compound & space group & system & theory & remark & result & measured \\
\hline
NbRuGe & P-6m2 & (11-20) surface, 4.2 Å film & HSE06 & - & calculated E_gap 0.00 eV & - \\
Rb2AgCoCl6 & P-3m1 & - & HSE06 & - & calculated minimum vertical band gap 2.776 eV & - \\
ordered Zr0.75Ti0.25S2 & R-3m & - & HSE06+D3 & - & calculated E_gap 1.34 eV & - \\
Ti2InGa & P4/mmm & W substituting for Ti, 1 in 16 & optB88-vdW & doubtful: it includes the strain energy of another functional's geometry & substitution energy E_sub 1.51 eV & - \\
InCuS2 & Pnma & - & GGA-PBEsol & - & K0 79 GPa & InCuS2 (I-42d): bulk modulus 75 GPa \\
SrCaGa2 & Amm2 & - & HSE06 & - & N(E) within ~0.2 eV of EF 0.390 states/eV per atom; mean carrier speed at the Fermi energy 6.248 10⁵ m/s & - \\
AgRbH2Br4 & I222 & - & PET-MAD-S 1.6+D3(BJ) (machine-learned potential) & without LO-TO splitting & highest Γ-point phonon frequency 856 cm-1 & - \\
CuAuSi2 & P2/m & neutral Si(Au), 32-atom supercell & r²SCAN & - & N(E) within ~0.4 eV of EF 0.227 states/eV per atom & - \\
HgSe & Pmn21 & - & HSE06 & - & a-axis lattice constant 11.88 Å; lattice parameter b 4.210 Å; c 6.665 Å; density 8.355 g/cm³; mean nearest-neighbour (NN) spacing 2.580 Å; minimum interatomic distance 2.567 Å & HgSe (tiemannite, F-43m): density 8.239 g/cm³ (calculated from X-ray cell) \\
PdCu3Ga3 & P63/m & (0001) surface, 6.3 Å film & r²SCAN & - & specific surface energy 1.04 J/m2 & - \\
(110)-oriented CrWB2 surface & I41md & film thickness 5.3 Å & GGA-PBEsol & - & N(E) within ~0.4 eV of EF 0.621 states/eV per atom & - \\
Pb4Ni3La4 & R3 & neutral Ni(La) (7-fold site), 33 atoms per supercell, pure elements as reference & MACE-MPA-0 (machine-learned potential) & - & defect formation energy 0.94 eV & - \\
PdCaF4 & I4/mcm & - & r2SCAN0 & doubtful & calculated largest eigenvalue gap in the neighborhood of the Fermi level 4.558 eV & - \\
(100)-oriented KP surface & P212121 & film thickness 15.0 Å & r²SCAN & - & mean nearest-neighbour (NN) spacing 2.710 Å; height difference between the highest and lowest nuclei in the film 14.28 Å; minimum interatomic distance 2.116 Å & - \\
ZnPd2Ti & I4/mmm & vanadium incorporated on the Ti sublattice, substituted fraction x = 1/8 & optPBE-vdW & - & spin polarisation near the Fermi level 8.67 %; net spin magnetic moment per cell 1.737 Bohr magnetons; maximum site-projected spin moment 1.739 Bohr magnetons & - \\
Zn3Rh2Y & P6/mmm & neutral V(Y), 36 atoms per supercell, pure elements as reference & PET-OMAD-S (machine-learned potential) & - & defect formation energy 4.15 eV & - \\